Simulation summary

Formula  Space group  Theory  Volume [Å³/atom]  lab value
Ac3BiS3  R3c  r2SCAN+rVV10  29.1  -
marcasite lithium superoxide  Pnnm  r2SCAN meta-GGA  9.0  volume = 9.61 Å³/atom (diffraction)
Cu5 Ga1 O4  P-3m1  HSE06 hybrid DFT  12.6  -
Cu2 Ge2 Rh1 Si2 Ti2  P4/nmm  r2SCAN meta-GGA  14.3  -
Ag5 Nb3  P21/m  r2SCAN meta-GGA  17.6  -
Ba1 C5 Ga4  P-42m  r2SCAN+rVV10  17.7  -
Bi3 Gd1 O6  R-3m  r2SCAN+rVV10  15.9  -
In1 Pt2 Sc1 Te5  P-3m1  r2SCAN+rVV10  26.3  -